Simulation summary

Compound, Symmetry, experimental value, Functional, B_0 [GPa]
SrRh2Sn2, P4/nmm, -, r2SCAN+rVV10, 104
Cu2S3SeSiZn, No. 8, -, r2SCAN, 84
Ag2AlGaS4, No. 82, -, r2SCAN+rVV10, 72
Ca2OSb2Sr2, No. 139, -, r2SCAN+rVV10, 51
CrPRu, No. 62, -, r2SCAN, 189
Li3Pd4, No. 148, -, r2SCAN+rVV10, 100
Nd(C4H10O4)Cl3·6H2O, No. 2, -, r2SCAN+D4, 27
Ba3Ge2N2, P21/m, -, r2SCAN+rVV10, 47
Cu5LaSc4, No. 123, -, r2SCAN, 86
Sc2Cu2In, P4/mbm, -, r2SCAN, 93
CrO6PtSb, No. 4, -, r2SCAN+U, 217
O6VY3, No. 148, -, r2SCAN+U, 159
ZrTa3B4, Pmm2, -, r2SCAN, 262
N4YZr4, No. 12, -, r2SCAN, 199
AlC2LiN4, No. 60, -, r2SCAN, 105
Sc4GeTe3, C2/m, -, r2SCAN, 67
hexagonal tungsten bronze-type aluminum fluoride, -, "AlF3 (R-3c): bulk modulus 53.06 GPa (powder, 295 K, diamond-anvil X-ray diffraction)", r2SCAN, 50
C2HfZr2, No. 12, -, r2SCAN, 168
Bi5HfLa3, No. 193, -, r2SCAN+rVV10, 61
ilmenite-type sodium bismuthate, -, -, r2SCAN+U, 68
Pt2Sc3, No. 139, -, r2SCAN+rVV10, 113
HoIn5Ni, No. 123, -, r2SCAN+rVV10, 77
FeSi-type GaPt, -, -, r2SCAN, 192
BaCd2Mg9, No. 141, -, r2SCAN, 37
Co5Mn, No. 164, -, r2SCAN, 188
Hf2NSn MAX phase, -, -, LDA, 173
Mn3N, P6322, -, r2SCAN, 92
Nb4GaC3, P63/mmc, -, r2SCAN+rVV10, 236
β-NaFeO2-type lithium gallium selenide, -, -, r2SCAN, 39
Ga4GeSb2Se, No. 82, -, r2SCAN+rVV10, 58
TeV3, No. 223, -, r2SCAN, 191
dicalcium uranate, No. 14, -, r2SCAN, 99